Computed values

HSE run on Li2BaGeS4 (I-42m) finished: calculated Eg = 3.25 eV; vs measured: band gap 3.66 eV (tetragonal)
HSE run on GdAcUO6 (P21/m) finished: calculated Eg = 3.16 eV
HSE run on KSr2NF2 (P-3m1) finished: calculated Eg = 2.36 eV
HSE run on Na2MgCl4 (Fd-3m) finished: calculated Eg = 6.51 eV
HSE run on Au3ScO6 (R-3m) finished: calculated Eg = 3.13 eV
r²SCAN run on SrSi4O9 (C2) finished: calculated Eg = 5.37 eV
HSEsol run on CsNO3 (R3m) finished: calculated Eg = 5.36 eV
HSE run on Sr2AgAsI2 (P63/mmc) finished: calculated Eg = 1.32 eV
r²SCAN run on BaMn3Co8Si3P2 (P4/mmm) finished: calculated Eg = 0.00 eV
HSE run on GdCrO4 zircon finished: calculated Eg = 1.82 eV
HSE run on MgZnAl2GeTe3 (Pmm2) finished: calculated Eg = 1.93 eV
HSE run on Na2ZrGe2O7 (P-1) finished: calculated Eg = 5.71 eV
HSE run on Cs2AgVTe4 (Fddd) finished: calculated Eg = 1.44 eV
HSE run on Li8NiMn3O12 (P2) finished: calculated Eg = 3.19 eV
HSE run on Hf2GeO6 (I41/a) finished: calculated Eg = 6.18 eV
r²SCAN run on CsNi12Be8CdAs4 (Pmmm) finished: calculated Eg = 0.00 eV
HSE run on SnSe2 (I-42d) finished: calculated Eg = 2.00 eV; vs measured: SnSe2 (P-3m1): band gap 1.31 eV (indirect absorption edge at 5-300 K)
HSE run on Ta2VO6 (I41/amd) finished: calculated Eg = 0.00 eV
HSE run on Cd(OH)Cl (P63mc) finished: calculated Eg = 4.06 eV
G0W0 with spin-orbit coupling run on Sr3PbSe3S (Pm-3m) finished: calculated Eg = 1.08 eV
DD-RSH-CAM with spin-orbit coupling run on As2O5 (Pnma) finished: calculated Eg = 4.79 eV
HSE run on Bi2CoIrSe2 (P21) finished: calculated Eg = 0.00 eV
HSE run on InAs (P42/mnm) finished: calculated Eg = 0.55 eV; vs measured: InAs (phase not stated): band gap 0.36 eV (300 K, thermal band gap)
HSE run on K2LaSb3O10 (I41/amd) finished: calculated Eg = 0.49 eV
r²SCAN run on Ti2FeNi (Fm-3m) finished: calculated Eg = 0.00 eV
r²SCAN+rVV10 run on Sr3O2Te (Immm) finished: calculated Eg = 2.38 eV
HSE run on NdAc7O8Te4 (P21/m) (remark: 4f levels left out) finished: calculated Eg = 2.86 eV
r²SCAN run on Ca3Ho3MnBi2 (P-62m) (remark: 4f levels left out) finished: calculated Eg = 0.00 eV
r²SCANh run on Rb31RaAcTi7O32 (P1) finished: calculated Eg = 3.05 eV
HSE run on HfGe2MoTe3O2F16 (C2) finished: calculated Eg = 2.76 eV
HSE06 with spin-orbit coupling run on CuBe2GaTe4 (I-42m) finished: calculated Eg = 1.34 eV
HSE run on brookite TiO2 (Pbca) finished: calculated Eg = 3.87 eV; vs measured: band gap 3.2 eV (brookite, direct)